Calculated properties

ordered Cd$_{0.5}$Hg$_{0.5}$O (P3m1) by GGA-PBEsol -> computed bandgap 0.0 eV
Si$_{5}$C$_{3}$ (P-43m), +3% biaxial strain in the (001) plane by GGA-PBEsol (remark: without LO-TO splitting) -> top zone-centre optical mode 646 1/cm
anatase (titanium dioxide), -3% biaxial strain in the (110) plane, other dimensions held by Buckingham (force field) (remark: without LO-TO splitting) -> top zone-centre optical mode 925 1/cm [observed: unstrained TiO2 (anatase, I41/amd): highest zone-centre phonon 639 cm⁻¹ (powder, Raman)]
LiWO$_{3}$ (R-3c) by HSE -> computed bandgap 0.0 eV
germanium (Ge) (I4/mmm) by GGA-PBEsol -> K$_{0}$ 72 GPa [observed: Ge (diamond, Fd-3m): bulk modulus 75 GPa (single crystal, adiabatic)]
ordered In$_{0.2}$Ga$_{0.8}$N (R3m) by r²SCAN -> hole effective mass (harmonic mean over directions) 0.439 m0
PtPdSi (F-43m) by GGA-PBEsol -> lowest optical phonon frequency at Γ (imaginary shown as negative) 176.9 1/cm
fcc iron by EAM (force field) (remark: not the ground state) -> V/N 12 Å3/atom [observed: volume 11.58 Å³/atom (diffraction)]
HfCo$_{3}$P$_{2}$ (P6/mmm) by DFT-LDA (remark: doubtful) -> total magnetic moment per atom 0.1 Bohr magnetons per atom
NbMo$_{5}$N$_{6}$ (C2/m), +3% uniaxial strain along [001] by PET-OMat-S (machine-learned potential) -> strain energy E$_{s}$ 16.40 meV per atom, uniaxial stress (tension positive) 16.74 GPa
Ti$_{2}$NbTa$_{2}$C$_{5}$ (R3m), -0.75% uniaxial strain along [0001] by r²SCAN -> average DOS within approximately ±0.2 eV of the Fermi level 0.308 states/eV per atom, strain energy E$_{s}$ 0.976 meV per atom, uniaxial stress (tension positive) -3.674 GPa
Hf$_{4}$CoCu (C2/m), +1.5% uniaxial strain along [010], other dimensions held by GGA-PBE -> average DOS within approximately ±0.2 eV of the Fermi level 0.778 states/eV per atom, spin polarisation in the vicinity of the Fermi level 7.18 %, largest local magnetic moment (spin contribution) 0.861 μ_B, strain energy E$_{s}$ 2.682 meV per atom, uniaxial stress (tension positive) 3.098 GPa
TiC$_{2}$O$_{6}$ (C222) by PW91 -> computed bandgap 2.7 eV
WCr$_{2}$B$_{3}$ (Amm2), +2% biaxial strain in the (001) plane by GGA-PBE -> average DOS within approximately ±0.4 eV of the Fermi level 0.670 states/eV per atom, strain energy E$_{s}$ 13.04 meV per atom, average in-plane normal stress (+ tensile, − compressive) 11.06 GPa
CoNi3B2 (Fmm2), +3% uniaxial strain along [001], other dimensions held by PET-OMat-S (machine-learned potential) -> strain energy E$_{s}$ 9.771 meV per atom, uniaxial stress (tension positive) 11.58 GPa
Pb$_{2}$TiNbO$_{6}$ (P4/mmm) by GGA-PBE -> average DOS within approximately ±0.2 eV of the Fermi level 0.255 states/eV per atom, spin polarisation in the vicinity of the Fermi level 2.77 %, largest local magnetic moment (spin contribution) 0.059 μ_B
RuNiAl$_{4}$ (R-3m), +3% biaxial strain in the (10-10) plane, other dimensions held by AM05 -> computed bandgap 0.0 eV
SrCaHf2O6 (P4/mmm), at 2 GPa by PET-MAD-S 1.6 (machine-learned potential) -> V/N 14 Å3/atom
Mo$_{6}$IrPt (Pm-3) by MACE-MPA-0 (machine-learned potential) -> K$_{0}$ 295 GPa
LiAgAuSn (F-43m) by PET-OMat-S (machine-learned potential) -> lowest optical phonon frequency at Γ (imaginary shown as negative) 92.14 1/cm
CsKMgTe$_{2}$ (P-4m2) by GGA-PBEsol -> unit cell dimension a 5.169 angstrom, c 7.631 angstrom, volumetric mass density 3.678 g cm⁻³, mean nearest-neighbor separation 3.179 angstrom
InBP$_{2}$ (P3m1), +1% uniaxial strain along [0001] by r²SCAN -> unit cell dimension a 3.637 angstrom, c 6.379 angstrom, volumetric mass density 4.262 g cm⁻³, mean nearest-neighbor separation 2.141 angstrom, minimum first-shell distance around B 1.965 angstrom, largest B–ligand distance in the first coordination shell 2.191 angstrom
La$_{2}$LuTaO$_{7}$ (Cmmm) by r²SCAN -> unit cell dimension a 7.451 angstrom, unit-cell parameter b 10.99 angstrom, c 3.908 angstrom, volumetric mass density 7.738 g cm⁻³, mean nearest-neighbor separation 2.148 angstrom
Ta2W3CrC6 (Cm) by WC (remark: doubtful: it includes the strain energy of another functional's geometry) -> E$_{form}$ -0.2 eV/atom